Simulation summary

InGaO3 II was studied in DFT (PBEsol), where its volume equals 11.6 Å³/atom. Experimentally, it has a volume of 11.42 Å³/atom (diffraction).
In4AlN5 (C2/m, no. 12) ((001) biaxial strain, ε = +1%) was studied in GFN1-xTB (tight binding), where its volume equals 13.7 Å³/atom.
Ti2VCN2 (C2/m, no. 12) ((100) biaxial strain, ε = -1.5%) was studied in GFN1-xTB (tight binding), where its volume equals 8.5 Å³/atom.
Within DFT (PBE), HfCoIr2Si4 (Pm) is found to have a volume of 14.6 Å³/atom.
MgZnGa4O8 (F-43m, no. 216) was studied in MACE-MPA-0+D3(BJ) (machine-learned potential), where its volume equals 10.6 Å³/atom.
Within DFT (LDA), Mn2Al2PbSi (P4mm, no. 99) (nonmagnetic calculation) is found to have a volume of 15.4 Å³/atom.
Within DFT (PBE), SrCaHf2O6 (P4/mmm, no. 123) is found to have a volume of 14.0 Å³/atom.
Within MEAM (force field), MnFe3Ni4 (I4/mmm) (+1.5% uniaxial strain along [001]) is found to have a volume of 11.6 Å³/atom.
Within DFT (PBE), CdAg2Sn (Fm-3m, no. 225) is found to have a volume of 21.2 Å³/atom.
2H-barium manganite (P63/mmc, no. 194) ((0001) biaxial strain, ε = -0.75%) was studied in DFT (PBEsol), where its volume equals 13.3 Å³/atom. Experiment gives unstrained BaMnO3 (P63/mmc) a volume of 13.54 Å³/atom (diffraction).
Mo3ReS5Se3 (Pm) (-0.75% biaxial strain in the (001) plane) was studied in GFN1-xTB (tight binding) (remark: doubtful: it relaxed to a cell whose proportions differ from the given one's by over 8%), where its volume equals 18.2 Å³/atom.
Within MACE-MPA-0 (machine-learned potential), rock salt lead selenide (Fm-3m, no. 225) is found to have a volume of 30.2 Å³/atom. Measurements on it find a volume of 28.67 Å³/atom (298 K, diffraction).
Within DFT (LDA), AgBiNCl (R3m, no. 160) (under 2 GPa) is found to have a volume of 18.2 Å³/atom.
Within PET-OMat-S (machine-learned potential), manganese gallium nitride (Mn3GaN) (Pm-3m, no. 221) ((001) biaxial strain, ε = -0.8%) is found to have a volume of 10.7 Å³/atom. In the lab, unstrained Mn3GaN (Pm-3m) shows a volume of 11.85 Å³/atom (diffraction).
MgSnCSe (R3m, no. 160) (under uniaxial strain of -1.6% in the [11-20] direction) was studied in DFT (LDA), where its volume equals 21.3 Å³/atom.
La2RuAlO6 (I4/m, no. 87) (under uniaxial strain of +2.4% in the [001] direction) was studied in MACE-MPA-0 (machine-learned potential), where its volume equals 12.0 Å³/atom.
AlGa2P3 (P3m1, no. 156) was studied in GFN1-xTB (tight binding), where its volume equals 22.1 Å³/atom.
zirconium silicate (ZrSiO4) (P2, no. 3) was studied in DFT (PBEsol), where its volume equals 18.9 Å³/atom. In the lab, ZrSiO4 (I41/amd) shows a volume of 10.94 Å³/atom (diffraction).
Within DFT (PBE), MgCo3O4 (Cm, no. 8) is found to have a volume of 11.9 Å³/atom.
Within PET-MAD-S 1.6 (machine-learned potential), anti-CdI2-type dititanium oxide ((0001) biaxial strain, ε = +0.5%) is found to have a volume of 12.2 Å³/atom.
Within PET-OMat-S (machine-learned potential), Si2GeSn (R3m, no. 160) is found to have a volume of 24.7 Å³/atom.
Within PET-MAD-S 1.6 (machine-learned potential), MoAl3 (I4/mmm, no. 139) is found to have a volume of 14.8 Å³/atom. Experiment gives MoAl3 (Cm) a volume of 15.11 Å³/atom (diffraction).
33R-SiC (R3m) was studied in DFT (r2SCAN), where its volume equals 10.3 Å³/atom. Measurements on SiC (P3m1) find a volume of 10.34 Å³/atom (diffraction).
AlB2-type hafnium diboride (under 8 GPa) was studied in PET-OMAD-S (machine-learned potential), where its volume equals 9.4 Å³/atom. Experiment gives HfB2 (P6/mmm) at ambient pressure a volume of 9.90 Å³/atom (diffraction).